Computed values

With PET-MAD-S 1.6 (machine-learned potential), we obtain for Mg3SeTe2 (space group C2/m, monoclinic) a lowest q = 0 optical phonon frequency ν_opt (minus sign if imaginary) of 53.16 1/cm. With MACE-MPA-0 (machine-learned potential), we obtain for GeSc2TiO6 (space group R3, rhombohedral) a lowest q = 0 optical phonon frequency ν_opt (minus sign if imaginary) of 95.80 1/cm. Calculations on RhCuAl (space group P3m1, trigonal) (external pressure of 9 GPa) with GGA-PBEsol yield a lowest q = 0 optical phonon frequency ν_opt (minus sign if imaginary) of 112.1 1/cm. With WC, we obtain for ordered Ge0.5Sn0.5O2 (space group Cmmm, orthorhombic) a lowest q = 0 optical phonon frequency ν_opt (minus sign if imaginary) of 44.08 1/cm. Calculations on Sc2TaNbO8 (space group P2, monoclinic) with MACE-MPA-0 (machine-learned potential) yield a lowest q = 0 optical phonon frequency ν_opt (minus sign if imaginary) of 109.3 1/cm. Calculations on TiWAl6 (space group C2/m, monoclinic) with EAM (force field) (remark: doubtful: it relaxed to a cell whose proportions differ from the given one's by over 8%) yield a lowest q = 0 optical phonon frequency ν_opt (minus sign if imaginary) of 76.02 1/cm. Calculations on Ta3PbS6 (space group P63/mcm, hexagonal) with MACE-MPA-0 (machine-learned potential) yield a lowest q = 0 optical phonon frequency ν_opt (minus sign if imaginary) of 25.76 1/cm. With GGA-PBEsol, we obtain for SrTiO3 (space group R3m) (on the lattice of BaTiO3) a lowest q = 0 optical phonon frequency ν_opt (minus sign if imaginary) of 97.05 1/cm, a mean electronic dielectric constant ε∞ of 5.642, an orientationally averaged refractive index in the long-wavelength limit of 2.375 and a birefringence n∥ − n⊥ relative to the optic axis of -0.111. In the lab, unstrained SrTiO3 (Pm-3m) shows an electronic permittivity of 6.1 (from refractive index squared). In the lab, unstrained SrTiO3 (cubic, Pm-3m) shows a refractive index of 2.409 (at 589 nm, synthetic). In the lab, unstrained SrTiO3 (phase not stated) shows a size of the birefringence of 0.0024 (single crystal, fully 18O-substituted, approximate low-temperature maximum, under 1.40 kV/cm along [110], rotating analyzer). Calculations on TaP (space group I41md, tetragonal) with r²SCAN yield a lowest q = 0 optical phonon frequency ν_opt (minus sign if imaginary) of 141.1 1/cm. With GGA-PBE, we obtain for Sr2HfZrO6 (space group Amm2) a lowest q = 0 optical phonon frequency ν_opt (minus sign if imaginary) of 15.13 1/cm, a mean electronic dielectric constant ε∞ of 4.442 and an orientationally averaged refractive index in the long-wavelength limit of 2.108. With SevenNet-0 (machine-learned potential), we obtain for PbSrNb2O6 (space group P4/mmm, tetragonal) a lowest q = 0 optical phonon frequency ν_opt (minus sign if imaginary) of -28.26 1/cm. With GGA-PBEsol, we obtain for SbGaPAs (space group Pmm2) a lowest q = 0 optical phonon frequency ν_opt (minus sign if imaginary) of 35.96 1/cm. With REBO (force field), we obtain for an isolated sheet of MoS2 (in-plane uniaxial ε = -0.8%, ⊥ shortest lattice translation) a lowest q = 0 optical phonon frequency ν_opt (minus sign if imaginary) of 282.4 1/cm. Calculations on a sheet of SnS2 with r²SCAN yield a lowest q = 0 optical phonon frequency ν_opt (minus sign if imaginary) of 198.5 1/cm. Calculations on hexagonal diamond Sn with optB88-vdW yield a lowest q = 0 optical phonon frequency ν_opt (minus sign if imaginary) of 19.37 1/cm. With GGA-PBEsol, we obtain for YAlO3 (space group R32, rhombohedral) (external pressure of 2 GPa) a lowest q = 0 optical phonon frequency ν_opt (minus sign if imaginary) of 123.4 1/cm, a mean electronic dielectric constant ε∞ of 3.965, an orientationally averaged refractive index in the long-wavelength limit of 1.991 and a birefringence n∥ − n⊥ relative to the optic axis of -0.082. As measured, YAlO3 (Pnma) at ambient pressure has a refractive index of 1.95 (single crystal, at 370 nm, Ce-activated) and a size of the birefringence of 0.017 (single crystal, at 589 nm). As measured, YAlO3 (orthorhombic distorted perovskite (Pbnm), Pnma) at ambient pressure has an electronic permittivity of 3.625 (single crystal, along b, 300 K, spectroscopic ellipsometry).